DFT results

formula; space group; theory; cell volume per atom [A^3/atom]; observed
Se2S; P3m1; rev-vdW-DF2; 22.1; -
B2 ScCu; Pm-3m; GGA-PBEsol; 16.5; volume = 17.26 Å³/atom (diffraction)
RbMoO3F; Cm; DFT-LDA; 15.4; -
AlLu₂; I4/mcm; r²SCAN+rVV10; 25.3; -
NbNaSiO₅; Cc; r²SCAN; 12.2; -
LiO2; I4/mmm; optB86b-vdW; 10.2; LiO2 (Fm-3m): volume = 8.59 Å³/atom (diffraction)
NbP₃; Pnma; r²SCAN; 16.4; -
Ti5AlC3H; P3m1; r²SCAN+rVV10; 11.6; -
ScHg₂NaO₄; P2/m; r²SCAN; 14.8; -
ZnHgGeSe₄; P-42c; r²SCAN+rVV10; 25.4; -
Ba₂B₃S₆I; R32; HSE; 29.0; -
Zn₂P₂Se₆; P-1; vdW-DF3-opt2; 23.9; -
Na₃SeF; Pm-3m; r²SCAN; 17.9; -
ZnBN; R-3m; r²SCAN+rVV10; 11.5; -
NbKB₂O₆; Cc; r²SCAN; 13.3; -
BaHI; P4/nmm; r²SCAN+rVV10; 28.5; volume = 30.56 Å³/atom (diffraction)
Al₂RhFe; I4/mmm; r²SCAN; 13.0; -
beta-HgAg₂I₄; -; HSE06+D3; 34.9; volume = 36.01 Å³/atom (diffraction)
BiAuBa; P-6m2; r²SCAN+rVV10; 32.6; BiAuBa (P63/mmc): volume = 31.84 Å³/atom (diffraction)
zinc-blende HgSe; F-43m; r²SCAN+rVV10; 29.0; volume = 28.07 Å³/atom (diffraction)
SnAuLi; P6₃/mmc; r²SCAN+rVV10; 19.0; volume = 19.01 Å³/atom (diffraction)
Cd₂Au₄Na; I4/mmm; r²SCAN; 20.0; -
CaTeI; P4/nmm; r²SCAN+rVV10; 32.1; -
TcW₄Ti₂; I4/mmm; r²SCAN; 15.6; -
NaBBr₄; I4₁/a; r²SCAN+rVV10; 27.9; -
Li₆GeSi; P2₁/m; r²SCAN+rVV10; 14.8; -
kravtsovite (Ag₂PdS); -; r²SCAN; 17.4; -
WNbNaO₆; R3; r²SCAN; 12.8; -
AuBaBr; P-3m1; r²SCAN+rVV10; 34.6; -
TmOCl; R-3m; vdW-DF-cx; 18.5; -
GeBiAt; R-3m; rev-vdW-DF2; 36.5; -
Gd₃B₂N₄; Immm; r²SCAN; 12.4; -